{"formula": "Al2 As1 P1", "sg": "#160", "case": "(11-20) face, slab thickness = 11.8 Å", "xc": "rSCAN", "theoretical smallest direct gap [eV]": 1.777}
{"formula": "antifluorite Mg2Sn", "sg": "Fm-3m", "case": "(110) surface, 4.8 Å film", "xc": "PBEsol", "theoretical smallest direct gap [eV]": 0.538, "experiment": "bulk Mg2Sn (Fm-3m): smallest direct gap = 1.2 eV"}
{"formula": "orthorhombic MgSiN2", "sg": "#33", "case": "(100) face, slab thickness = 5.3 Å", "xc": "HSE06@PBE", "theoretical smallest direct gap [eV]": 3.521, "experiment": "MgSiN2 (Pna21): smallest direct gap = 6.35 eV (film, optical transmittance)"}
{"formula": "TiSiC2", "sg": "P3m1", "case": "(11-20) surface, 6.5 Å film", "xc": "HSE06", "theoretical smallest direct gap [eV]": 1.656}